* Co4InO8 [F-43m], (001) surface, 4.1 Å film: PBEsol+DMFT maximum long-time d-shell magnetic moment in the paramagnetic phase 0.935 Bohr magnetons, maximum equal-time d-shell moment 1.595 Bohr magnetons, QP mass enhancement 2.792
* Ti2TaNbC4 [I4/mmm], neutral C vacancy (V_C) (next to 1 Nb, 1 Ta and 4 Ti), 32 atoms per supercell: rev-vdW-DF2 electronic DOS in a window of about ±0.4 eV centered on the Fermi energy 0.316 states/eV per atom
* AgCu2GaS4 [I-42m], Cl-on-S substitution (Cl_S), on 1 of 16 sublattice sites: r2SCAN+D3(BJ)-ATM (remark: doubtful: it includes the strain energy of another functional's geometry) energy of substitution -0.8 eV
* AgGaSe2 [P-4m2], neutral interstitial Ar atom (Ar_i), 32 atoms per supercell: DFT-HSE06 calculated largest gap near E_F 0.952 eV, calculated HOMO-LUMO gap 0.952 eV; vs observed: undoped AgGaSe2 (I-42d): band gap = 1.83 eV